r2SCAN+U run on F3 Mo1 (space group Pm-3m) finished: volume = 17.4 Å³ per atom [measured: volume = 14.81 Å³/atom (diffraction)]
r2SCAN+rVV10 run on Cu2 Ga2 Se5 Ta1 (space group R-3m) finished: volume = 19.4 Å³ per atom
r2SCAN+rVV10 run on As2 Cr2 Sc1 (space group P-3m1) finished: volume = 17.3 Å³ per atom
DFT (r2SCAN) run on La1 Na1 O6 Sc1 Ta1 (space group Pc) finished: volume = 12.7 Å³ per atom
DFT (r2SCAN) run on La1 Mn1 Ni1 Si2 (space group P4/nmm) finished: volume = 17.4 Å³ per atom
r2SCAN+rVV10 run on Bi2 Ca1 (space group Cmcm) finished: volume = 30.6 Å³ per atom [measured: volume = 30.82 Å³/atom (diffraction)]
DFT (r2SCAN) run on Al4 Ni3 O12 Sm1 (space group Im-3) finished: volume = 9.0 Å³ per atom
DFT (r2SCAN) run on Be2InSi2N5 (space group Pna21) finished: volume = 9.6 Å³ per atom